Simulation summary

Crystal & Space group & Theory & Average volume per atom [Å³ per atom] & measured \\
\hline
SrS3 & P-421m & r2SCAN meta-GGA & 22.6 & - \\
1H-AlCaSi & - & r2SCAN+rVV10 & 22.1 & - \\
ZrPtAl & P-62m & r2SCAN meta-GGA & 17.7 & - \\
CdPbYb$_{2}$ & P4/mmm & BEEF-vdW & 29.4 & - \\
CaSc2O4 & Pnma & HSE06 hybrid DFT & 11.7 & volume 12.20 Å³/atom (diffraction) \\
Ta3MoC4 & Pm-3m & r2SCAN meta-GGA & 10.9 & - \\
Ba4NiPtAu2 & Pmm2 & r2SCAN meta-GGA & 31.7 & - \\
CdHgS$_{2}$ & Ibam & r2SCAN+rVV10 & 24.2 & - \\